Calculated properties

Experimentally, Rb0.5Li0.5Br (Cmcm) has a volume of 31.56 Å³/atom (diffraction).
Task: estimate the PBEsol+D3 result for orthorhombic ordered Rb0.5Li0.5Br (Immm, orthorhombic).
Answer: cell volume per atom 30.4 Å³/atom

Task: estimate the PET-MAD-S 1.6 (machine-learned potential) result for tetragonal CaSc2Pd2 (P4/mbm, tetragonal).
Answer: cell volume per atom 21.2 Å³/atom

Q: What does PET-OMAD-S (machine-learned potential) give for tetragonal NbW2Mo5 (I4/mmm, tetragonal)?
A: The cell volume per atom is 15.7 Å³/atom.

Q: What does PBEsol give for orthorhombic Nb2V3Ru (Cmmm, orthorhombic)?
A: The cell volume per atom is 14.5 Å³/atom.